Computed values

r²SCAN gives SrSi2 [Cmmm] a ΔH_f of -0.4 eV/atom. In experiments on SrSi2 (I41/amd), the formation enthalpy is -120.9 kJ/mol (298 K, Knudsen effusion mass spectrometry and weight loss).
r2SCAN+U gives CuFeO3 [R-3] a ΔH_f of -1.2 eV/atom.
r²SCAN gives NaTa3O8 [Ibam] a ΔH_f of -3.0 eV/atom.
r²SCAN gives ScTiCr2B6 [Amm2] (without spin polarization) a D_calc of 4.95 g/cc, a crystal binding energy relative to isolated atoms of 5.97 eV/atom and a density of states at the Fermi energy of 0.34 per eV per atom.
r2SCAN+rVV10 gives NaIn5Se5S3 [Cm] a shear elastic modulus of 10 GPa and an E-modulus of 26 GPa.
PBEsol, harmonic predicts that ThTl3 [Pm-3m] has a minimum PBEsol ω_opt at Γ (< 0 if imaginary) of 60 1/cm, a highest Γ-point phonon frequency without LO-TO splitting (PBEsol) of 112 1/cm, a minimum phonon wavenumber over wave vectors that double the unit cell (DFT-PBEsol, negative when imaginary) of 39 1/cm, a most negative phonon frequency (PBEsol, 0 if no imaginary modes) of 0 1/cm, a maximum lattice vibrational frequency at the PBEsol level of 119 1/cm and a ⟨ω_ph⟩ from PBEsol of 72 1/cm.
r²SCAN gives CrAs2O7 [P-1] a ΔH_f of -1.5 eV/atom.
HSE06 gives ZnCN2 [P3121] a calculated E_g^dir of 5.27 eV.
PBE gives ScFe2P2 [I4/mmm] a magnetization M of 0.0 Bohr magnetons per atom.
DD-r2SCANH with spin-orbit coupling predicts that LuCd2NbO6 [R3] has a calculated energy band gap of 5.3 eV.
vdW-DF-cx gives ZrAs2SeS4 [C2] (without spin polarization) a ΔH_f of -0.6 eV/atom.
r2SCAN+rVV10 gives Li4BN2(N3) [Cmmm] a ΔH_f of -0.6 eV/atom.
HSE06 with spin-orbit coupling predicts that TlAgTe2 [I-42d] has a calculated energy band gap of 0.0 eV. In the lab, TlAgTe2 (phase not stated) shows a band gap of 0.6 eV.
anisotropic Eliashberg theory in PBEsol predicts that RbZn2Sb2 [I4/mmm] has a superconducting transition temperature from anisotropic Eliashberg theory of 0.0 K.
r²SCAN gives KNaAu2S4 [P4/mnc] a D_calc of 5.19 g/cc, an energy relative to the most stable decomposition products of 37 meV per atom and a crystal binding energy relative to isolated atoms of 3.20 eV/atom.
PBE predicts that MgTa2B6 [R-3m] has a magnetization M of 0.0 Bohr magnetons per atom.
r²SCAN gives W2MoIr6Zn [Pm] (without spin polarization) a bulk elastic modulus of 325 GPa.
r2SCAN+rVV10 gives Ba3Ca3GaBi2 [P-62m] a mean atomic volume of 37 Å³/atom.
PBE predicts that Hf2Mo3Ge4 [P21/c] has a mean atomic volume of 17 Å³/atom.
HSE06 gives CsBi2CdO6 [P-1] a calculated energy band gap of 1.7 eV.
r²SCAN predicts that Sc5Ir13Pt2 [P4/mmm] has a mean atomic volume of 15 Å³/atom.
r2SCAN+rVV10 gives CuGaSiSe4 [I-4] a ΔH_f of -0.5 eV/atom.
G₀W₀@r2SCAN (with r2SCAN's spin-orbit coupling added) predicts that ordered TlBr0.5Cl0.5 [Fm-3m] has a minimum vertical band gap from one-shot GW with spin-orbit coupling of 3.08 eV and a calculated G₀W₀+SOC gap difference E_g(direct) − E_g(fundamental) of 0.37 eV.
r²SCAN predicts that SmAgAs2 [Pnma] has a D_calc of 7.94 g/cc, an energy relative to the most stable decomposition products of 4 meV per atom and a density of states at the Fermi energy of 0.11 per eV per atom.